Simulation summary

compound, space group, system, functional, remark, result, lab value
Sc2Se2Te, No. 166, -, rVV10, -, volume 26.9 Å³/atom, -
Sn6PAs3, No. 166, at 0.5 GPa, PBEsol, doubtful, density of states within about 0.2 eV of the Fermi level 0.283 states/eV per atom, -
MoHfTe4, No. 187, -, r²SCAN+rVV10, -, calculated band gap 0.00 eV, -
Bi2InSbTe6, -, 2D form, HSE03, doubtful, electron affinity 4.50 eV, -
Tl3SbTe3, No. 160, +6.75% shear strain between [0001] and [11-20], PBEsol, doubtful, shortest distance from Tl to its first shell of neighbours 3.252 Å; longest distance from Tl to its first shell of neighbours 3.366 Å, -
β-Fe2PO5, No. 141, +1% uniaxial strain along [110], r2SCAN, -, mean transverse strain -0.347 %, -
CdZnGa4O8, No. 216, -, GFN1-xTB (tight binding), -, shear modulus (Hill average) 30.25 GPa; Young's modulus (Hill average) 81.34 GPa; elastic constant C11 111.8 GPa; elastic constant C12 74.94 GPa; elastic constant C44 42.12 GPa; Poisson's ratio (Hill average) 0.345, -
KLiTaNbO6, No. 146, -, PBE, -, calculated smallest direct gap 2.610 eV, -
Cd7ZnS4Te4, No. 160, +1% uniaxial strain along [0001], PBEsol, -, volume 28.6 Å³/atom, -
Ta2VC3, No. 164, -1.6% uniaxial strain along [0001], PBE, -, mean transverse strain 0.439 %, -
TaSi2C3, No. 156, +1.5% uniaxial strain along [0001], PBEsol, -, lattice constant a 3.149 Å; lattice constant c 8.167 Å; density 6.468 g/cm³; mean distance to the nearest neighbour 1.935 Å; shortest distance from Si to its first shell of neighbours 1.907 Å; longest distance from Si to its first shell of neighbours 1.956 Å, -
Cu2IrAg, No. 12, -, PBE, -, density of states within about 0.2 eV of the Fermi level 0.656 states/eV per atom; mean Fermi velocity 4.021 10⁵ m/s, -
Mg2GeSiO6, No. 146, -, PBE, without LO-TO splitting, highest zone-center phonon frequency 712 cm-1, -
SnSi7C8, R3m, -, GFN1-xTB (tight binding), -, hole mass (harmonic mean over directions) 1.581 m_e, -
TlSe-type thallium monosulfide, -, on the lattice of TlSe, HSE06, -, calculated band gap 1.26 eV, unstrained TlS (I4/mcm): band gap = 1.1 eV (single crystal)
AlGaP2, P3m1, -, PW91, -, mean electron effective mass 0.29 m_e, -